Calculations on a sheet of WSSe (R3m) (5 layers) with PBE+D3(BJ) yield a mean distance to the nearest neighbour of 2.454 Å, a height between the outermost atoms of 28.35 Å and a mean spacing of the layers of 6.271 Å. With DFT (r2SCAN), we obtain for scandium substituting for zirconium in tetragonal ZrOS (1 out of 8) a lattice constant a of 3.605 Å, a lattice constant c of 6.360 Å, a mean distance from the doped site to its 4 nearest neighbours of 2.167 Å and a change in volume per atom of -0.017 %. Calculations on a 2D sheet of Hf<sub>2</sub>Pt<sub>2</sub>Se<sub>3</sub>S<sub>5</sub> with PW91 yield an electron affinity of 4.8 eV. Calculations on a neutral Mo-on-Nb antisite in NbMoAl10 (R-3) (48-atom cell, from the pure elements) with DFT (r2SCAN) yield a formation energy of 0.0 eV. Calculations on PtNiSi2 (Pmc21) with r2SCAN+rVV10 yield a density of states within about 0.2 eV of the Fermi level of 0.216 states/eV per atom. With DFT (PBEsol), we obtain for the (0001) surface plane of corundum-type In<sub>2</sub>O<sub>3</sub> (R-3c) (14.6-Å-thick slab) a surface energy of 1.2 J/m2. Calculations on the (001) surface plane of pyrite-type PtBi<sub>2</sub> (6.7-Å-thick slab) with DFT (PBE) yield a calculated band gap of 0.0 eV. As measured, bulk PtBi2 (Pa-3) has a band gap of 0 eV (a metal, no gap). Calculations on the (110) surface plane of Cs<sub>2</sub>SiF<sub>6</sub> (Fm-3m) (9.4-Å-thick slab) with MS2 yield an electron affinity of 1.0 eV. With MS2, we obtain for CoPtNi2Si4 (Pm) a density of states within about 0.4 eV of the Fermi level of 0.279 states/eV per atom. Calculations on C<sub>2</sub>As<sub>2</sub>Te (P-3m1) with PBE+D3(BJ) yield a lowest optical phonon at the zone centre (negative if imaginary) of 67.91 cm⁻¹. With DFT (PBEsol), we obtain for Sb substituting for Si in thortveitite (Sc2Si2O7) (C2/m) (1 in 6) a calculated widest gap near the Fermi level of 1.914 eV and a calculated gap between filled and empty levels of 0.538 eV. With DFT-LDA, we obtain for the (110) surface of TiCo2Hg (Fm-3m) (6.4 Å film) (remark: doubtful: it includes the strain energy of another functional's geometry) a surface energy of 2.0 J/m2.